When KCuI3 (P63/mmc) is calculated with SevenNet-l3i5 (machine-learned potential) (remark: without LO-TO splitting), the highest optical phonon frequency at Γ is 123 cm^-1. When fluorite TiO2 (Fm-3m) is calculated with DFT-PBE (remark: without LO-TO splitting), the highest optical phonon frequency at Γ is 561 cm^-1. As measured, TiO2 (rutile, P42/mnm) has a highest zone-centre phonon of 826 cm⁻¹ (single crystal, B2g mode). When Mn2Ir3Ni3 (P4mm) is calculated with PET-OMat-S (machine-learned potential) (remark: without LO-TO splitting), the highest optical phonon frequency at Γ is 254 cm^-1. We ran SevenNet-l3i5 (machine-learned potential) on CaTaO3 (Pm-3m) (remark: without LO-TO splitting) and found that its highest optical phonon frequency at Γ is 635 cm^-1. When a 2D slab of Cu2WS4 (+4% uniaxial strain in its plane, at right angles to a shortest lattice vector) is calculated with DFT-PBEsol (remark: without LO-TO splitting), the highest optical phonon frequency at Γ is 452 cm^-1. When ZrSiO4 (F-43m) is calculated with DFT-PBE (remark: without LO-TO splitting), the highest optical phonon frequency at Γ is 1034 cm^-1. Measurements on ZrSiO4 (zircon, tetragonal, I41/amd) find a highest zone-centre phonon of 1008 cm⁻¹ (Raman spectroscopy). We ran DFT-PBE on GeTi3O8 (P-4m2) (remark: without LO-TO splitting) and found that its highest optical phonon frequency at Γ is 695 cm^-1. When CuAlSSe (R3m) is calculated with DFT-r2SCAN (remark: without LO-TO splitting), the highest optical phonon frequency at Γ is 533 cm^-1.